Computed values

With DFT (PBE), we obtain for Sr2Ag2AsBi (space group P-6m2, no. 187) a heat of formation of -0.67 eV per atom. Calculations on L10 PtZn (space group P4/mmm, no. 123) (-2% equibiaxial strain in (001)) with DFT (PBE) (remark: without LO-TO splitting) yield a highest phonon wavenumber at q = 0 (without LO–TO splitting) of 197 1/cm. With DFT (PBEsol), we obtain for Fe5Co2Pt2Mn (space group P4/mmm, no. 123) a total magnetic moment per atom of 1.70 μB per atom. With PET-MAD-S 1.6 (machine-learned potential), we obtain for Nb2VN3 (space group P-3m1, no. 164) (under 1.5 GPa) a mean atomic volume of 10.0 Å³/atom. Calculations on L12 TaIr3 (+2.25% biaxial strain in (001), no Poisson relaxation) with DFT (r2SCAN) yield a mean nearest-neighbour (NN) spacing of 2.792 Å, a minimum first-shell coordination distance d_min of Ir of 2.792 Å and a first-shell Ir bond distance (max.) of 2.823 Å. With DFT (r2SCAN), we obtain for TaP (space group P-6m2, no. 187) (-1.5% equibiaxial strain in (11-20)) a lattice parameter a of 3.293 Å, a length of lattice vector c of 3.265 Å, a ρ of 11.32 g/cc, a mean nearest-neighbour (NN) spacing of 2.508 Å, a minimum first-shell coordination distance d_min of P of 2.508 Å and a first-shell P bond distance (max.) of 2.521 Å. Measurements on unstrained TaP (I41md) find a density of 11.1 g/cm³ (given as specific gravity). Calculations on Y3GaAl2N6 (space group P3m1, no. 156) with DFT (PBE) yield a computed smallest valence-to-conduction band gap at the same k-point of 1.804 eV. With DFT (LDA), we obtain for arsenopyrite (FeAsS) (-1% equibiaxial strain in (100)) (remark: doubtful: the k-points may have missed a band edge, or a crossing of bands) a harmonic mean of the directional hole effective masses of 2.247 mₑ. With DFT (PBEsol), we obtain for Zn2SSe (space group P3m1, no. 156) (+3% equibiaxial strain in (11-20)) a harmonic mean of the directional hole effective masses of 0.311 mₑ, an E_strain of 13.76 meV per atom and a ⟨σ∥⟩ (tension positive) of 3.728 GPa. Calculations on LiRhIn2 (space group Fm-3m) with PET-MAD-S 1.6 (machine-learned potential) (remark: without LO-TO splitting) yield a highest phonon wavenumber at q = 0 (without LO–TO splitting) of 340 1/cm. With SevenNet-l3i5 (machine-learned potential), we obtain for K2TiCl6 (space group Fm-3m) a mean atomic volume of 28.0 Å³/atom. As measured, it has a volume of 26.08 Å³/atom (diffraction). Calculations on MnFePdNi5 (space group P4/mmm, no. 123) with MACE-MPA-0 (machine-learned potential) yield a bulk modulus B0 of 181 GPa.